First-principles data

## MoIr (Cmmm, orthorhombic)
HISS+SOC results
calculated band gap: 0.00 eV
experiment: MoIr (Pmma): band gap 0 eV (a metal, no gap)

## Sc2ZnSnO6 (R3, rhombohedral), -2% uniaxial strain along [0001]
G0W0+BSE results
refractive index at 589 nm with excitons: 2.117

## MgZnSe2 (P3m1, trigonal), -2% uniaxial strain along [0001]
r2SCAN results
volume: 24.3 Å³/atom

## Ca3MgPAsI2 (Pm, monoclinic)
DSH results
calculated smallest direct gap: 2.773 eV

## BaCa2LaIr (P4/mmm, tetragonal)
PBEsol results
formation energy: -0.24 eV/atom

## BeHg3S4 (P-43m, cubic)
WC results
remark: doubtful: it includes the strain energy of another functional's geometry
formation energy: -0.37 eV/atom

## Ti6PdCd (Pm-3)
HISS results
volume: 16.6 Å³/atom

## Ca4N2ClI (R-3m, rhombohedral), +1.2% biaxial strain in the (11-20) plane
SevenNet-l3i5 (machine-learned potential) results
volume: 21.6 Å³/atom

## GeSi7 (P-4m2, tetragonal), +3% biaxial strain in the (001) plane
HSE06 results
calculated band gap: 0.60 eV

## LaSc3 (Cmmm, orthorhombic)
BEEF-vdW results
remark: doubtful
mean Fermi velocity: 1.801 10⁵ m/s

## Ta4Cr (R-3m, rhombohedral)
PBEsol results
volume: 16.4 Å³/atom

## TiNbCu4Al2 (Pmm2, orthorhombic)
r2SCAN results
volume: 13.9 Å³/atom

## CuCdI3 (C2/m, monoclinic)
HSE06+D3(BJ) results
formation energy: -0.77 eV/atom

## Ca2N2S (C2/c, monoclinic)
PBEsol results
density of states within about 0.4 eV of the Fermi level: 0.514 states/eV per atom

## Sc2O2S (P-3m1, trigonal)
r2SCAN results
volume: 13.6 Å³/atom
experiment: Sc2O2S (P63/mmc): volume 13.43 Å³/atom (diffraction)

## La2NiZn (Amm2, orthorhombic), +1.5% biaxial strain in the (001) plane
PET-OMat-S (machine-learned potential) results
lowest optical phonon at the zone centre (negative if imaginary): 52.29 cm⁻¹

## Ni4N (Pm-3m)
r2SCAN results
remark: doubtful
lowest optical phonon at the zone centre (negative if imaginary): 149.0 cm⁻¹

## KInO2 (P6_3/mmc, hexagonal), -1% biaxial strain in the (11-20) plane
r2SCAN results
volume: 14.3 Å³/atom

## HgZn2S2Te (P3m1, trigonal)
r2SCAN results
volume: 24.4 Å³/atom

## CaYRh4 (F-43m, cubic)
TM results
density of states within about 0.4 eV of the Fermi level: 0.844 states/eV per atom

## HfTi3N4 (Pmmm)
r2SCAN results
electron-phonon coupling constant λ: 0.777
electrons' mean free path at 300 K: 3.421 nm

## BaSbAsO6 (P312, trigonal), at 8 GPa
TPSS results
volume: 14.0 Å³/atom

## PtAl3 (P-3m1), on the lattice of CuAl3
r2SCAN results
resistivity from phonons at 300 K (in the basal plane): 8.092 μΩ cm
resistivity from phonons at 300 K (along c): 5.854 μΩ cm
electron-phonon coupling constant λ: 0.433
electrons' mean free path at 300 K: 13.08 nm

## MnFe2Zn4 (R-3m)
r2SCAN results
density: 7.673 g/cm³
mean distance to the nearest neighbour: 2.526 Å
lattice constant a: 4.147 Å
mean distance from the Fe site to its 14 nearest neighbours: 2.732 Å